Simulation summary

With DFT (PBEsol), we obtain for Cs3SO4Cl (P-43m) a computed bandgap of 3.9 eV.
With HISS, we obtain for PtAg3 (Pm-3m) (+1% uniaxial strain along [001]) a computed bandgap of 0.0 eV.
With HSE06 hybrid DFT, we obtain for GaPOS3 (P1) a computed bandgap of 4.2 eV.
Calculations on MgCu2SnTe4 (I-42m) with DFT-LDA (remark: doubtful: the gap is so narrow that the bands may be crossed or inverted) yield a computed bandgap of 0.1 eV.
With DFT (PBEsol), we obtain for PdIrGe2 (Pmc2_1) a computed bandgap of 0.0 eV.
Calculations on InGeI2Br (Cm) with r²SCAN+rVV10 yield a computed bandgap of 1.6 eV.
With vdW-DF2, we obtain for Sr2GeSe4 (P2_1/m) (on the lattice of Sr2GeS4) a computed bandgap of 0.8 eV. Experimentally, unstrained Sr2GeSe4 (Ama2) has a band gap of 2.0 eV (optical).
Calculations on Ca2Sn2SbP (P4mm) with HSE06 hybrid DFT yield a computed bandgap of 0.0 eV.
Calculations on TaNbWMo (F-43m) with PBEsol+DMFT yield a computed bandgap of 0.0 eV.
Calculations on ScInN2 (C2/m) with DFT-LDA yield a computed bandgap of 1.3 eV.
With r2SCAN meta-GGA, we obtain for RbBrCl2 (R-3m) a computed bandgap of 2.6 eV.
Calculations on InGaAl2N4 (P-42m) (-1% biaxial strain in the (001) plane) with DFT (PBEsol) yield a computed bandgap of 1.9 eV.
Calculations on MoRu2Si (P4/mmm) with HSE06 hybrid DFT yield a computed bandgap of 0.0 eV.
Calculations on BrF3 (Cmc2_1) with rMS-RPBEl yield a computed bandgap of 2.4 eV.
Calculations on Mg3Zn3S2Se4 (Cm) (on the lattice of Cd3Zn3S2Se4) with HSE12s yield a computed bandgap of 2.9 eV.
Calculations on WMoSe4 (Cm) (at 4 GPa) with GFN1-xTB (tight binding) yield a computed bandgap of 0.8 eV. Experiment gives Mo0.5W0.5Se2 (monolayer, P63/mmc) an optical gap of 1.57 eV (monolayer, 300 K, photoluminescence).